[optB88-vdW] cubic K₃ReH₆ (Fm3̄m, No. 225), (110) face, 6.0 Å film (remark: doubtful: it includes the strain energy of another functional's geometry): surface energy γ = 0.48 J/m²
[DFT (r2SCAN)] In2AsSb (P4/nmm): computed band gap = 0.00 eV [experiment: InAs0.50Sb0.50 (alloy, zinc blende, F-43m): band gap 0.11 eV (film, 5 K, magneto-infrared transmission)]
[vdW-DF2] HgZnS₂, (110) surface slab, about 8 Å thick (on the ordered crystal's own axes): IP = 6.16 eV
[DFT (r2SCAN)] Au3Cu2In (Cmmm), (010) surface, 19.4 Å film: surface energy γ = 0.82 J/m²
[DFT (PBEsol)] tetragonal TiMnO₄ (I4̄m2, No. 119), (100) face, 5.6 Å film: surface energy γ = 0.85 J/m²
[PBEsol+DMFT] MgNiP (P63/mmc): highest long-lived on-site d-electron moment in the paramagnetic (PM) phase = 0.068 μB, max. d-shell μ_inst = 0.941 μB
[mBEEF] rhombohedral CdAl₂SnO₆ (R3, No. 146), neutral Al vacancy (site 1 of 2), 40-atom cell: computed largest gap near EF = 2.109 eV, computed energy gap between occupied and unoccupied states = 0.350 eV
[DFT (r2SCAN)] orthorhombic Cu₂HgGeSe₃Te (Amm2, No. 38): E_form = -0.25 eV per atom